Calculated properties

TlSc4N3 in P63/mmc was studied in r²SCAN, where its density equals 6.22 g/cm³, its energy above competing phases equals -4 meV/atom, its cohesive energy equals 5.81 eV/atom and its states at Fermi level equals 0.21 per eV per atom.
Within r²SCAN, ScRuSi in P-62m is found to have a bulk modulus of 170 GPa.
DyNi4Si in Cmmm, #65 was studied in Meep, on r2SCAN, where its wire-grid extinction ratio at 365 nm equals 20.5 dB and its wire-grid transmittance at 365 nm equals 64 %.
Within r²SCAN, ErFe6Sn4Ge2 in P6/mmm is found to have a shear modulus of 67 GPa and a Young's modulus of 167 GPa.
Y7Hg2Te2 in Imm2, #44 was studied in r2SCAN+rVV10 (remark: the magnetic order is undecided), where its magnetic moment equals 0.00 μB/atom.
Within r²SCAN, ScHf2Sb (100) in I-4, #82 is found to have a work function of 3.38 eV.
Within r²SCAN, TmMgGa (21-31) in P-62m, #189 is found to have a surface energy of 1.33 J/m2.
P4Se3 in Pnma, #62 was studied in r2SCAN+D4, where its formation energy equals -0.05 eV/atom.
BaAsF in Cmcm was studied in r2SCAN+rVV10, where its shear modulus equals 27 GPa and its Young's modulus equals 68 GPa.
Within r²SCAN, ThGeO4 in I41/amd, #141 is found to have a magnetic moment of 0.00 μB/atom.
Ag2BeSiTe4 in I-4, #82 was studied in r²SCAN, where its lattice thermal conductivity along a at 300 K by the Boltzmann equation in r2SCAN equals 1.65 W/(m K), its lattice thermal conductivity along b at 300 K by the Boltzmann equation in r2SCAN equals 1.65 W/(m K), its lattice thermal conductivity along c at 300 K by the Boltzmann equation in r2SCAN equals 1.39 W/(m K), its free path beyond which half of the heat is carried at 300 K by the Boltzmann equation in r2SCAN equals 54.9 nm, its mean lattice thermal conductivity with one isotope of each element at 300 K by the Boltzmann equation in r2SCAN equals 1.58 W/(m K) and its share of the heat-carrying phonons' scattering that is by four-phonon collisions at 300 K by the Boltzmann equation in r2SCAN equals 20.0 %.
SrCa5O6 in C2/m, #12 was studied in Boltzmann equation in r2SCAN, where its ratio of the best direction's lattice thermal conductivity to the worst's at 300 K by the Boltzmann equation in r2SCAN equals 1.15, its lattice thermal conductivity in its worst direction at 300 K by the Boltzmann equation in r2SCAN equals 8.27 W/(m K), its mean width of the phonons, as a share of their frequency, in r2SCAN at 300 K equals 1.9 % and its mean lattice thermal conductivity at 300 K by the Boltzmann equation in r2SCAN equals 8.91 W/(m K).
Li3Ni5O10 in P1, #1 was studied in r2SCAN+U (remark: without scattering by spins), where its lattice thermal conductivity along a at 300 K by the Boltzmann equation in r2SCAN+U equals 12.31 W/(m K), its lattice thermal conductivity along b at 300 K by the Boltzmann equation in r2SCAN+U equals 6.10 W/(m K), its lattice thermal conductivity along c at 300 K by the Boltzmann equation in r2SCAN+U equals 7.31 W/(m K), its lattice thermal conductivity in its best direction at 300 K by the Boltzmann equation in r2SCAN+U equals 13.43 W/(m K) and its mean lattice thermal conductivity with one isotope of each element at 300 K by the Boltzmann equation in r2SCAN+U equals 9.60 W/(m K).
Within HSE, AgAlTe2 in P-4m2 is found to have a calculated band gap of 1.43 eV. In the lab, AgAlTe2 (I-42d) shows a band gap of 2.27 eV (300 K, room-temperature measurement quoted from Tell et al.).
Within r²SCAN, HfNbC2 in R-3m, #166 is found to have a volume of 11.8 Å³/atom.
Within r²SCAN, PrGa3(BO3)4 in R32 is found to have a volume of 9.8 Å³/atom.
CaMg14FeO16 in Pmmm was studied in r2SCAN+U, where its volume equals 9.7 Å³/atom.
Within phonons alone in r2SCAN, at 300 K, Nb2InC MAX phase in P63/mmc, #194 is found to have a mean free path of electrons at 300 K of 6.6 nm and a phonon-limited resistivity at 300 K of 24.16 μΩ cm.
Within r2SCAN+rVV10, CdZnS2 in Pmn21, #31 is found to have a density of 4.57 g/cm³, an energy above competing phases of 14 meV/atom and a cohesive energy of 3.16 eV/atom.
Bi3InTa4O16 in P2, #3 was studied in G0W0 with spin-orbit coupling, where its calculated band gap equals 4.31 eV.
Within Boltzmann equation in r2SCAN+U, Mg2VSbO6 in R3, #146 is found to have a share of the lattice thermal conductivity that is tunnelling between modes at 300 K by the Boltzmann equation in r2SCAN+U of 3.00 % and a mean width of the phonons, as a share of their frequency, in r2SCAN+U at 300 K of 1.1 %.
Au2GeO3 in Cmc21, #36 was studied in r²SCAN, where its magnetic moment equals 0.00 μB/atom.
Within r²SCAN, Ca3Ti2O7 (001) in Cmcm, #63 (remark: may be polar) is found to have a surface energy of 3.18 J/m2.
Within r2SCAN+DMFT at 600 K with a fixed double counting, paramagnetic, from the conductivity under 0.5 eV, TbFe2Al in P-3m1 is found to have a plasma energy of the conductivity under 0.5 eV by DMFT of 3.84 eV.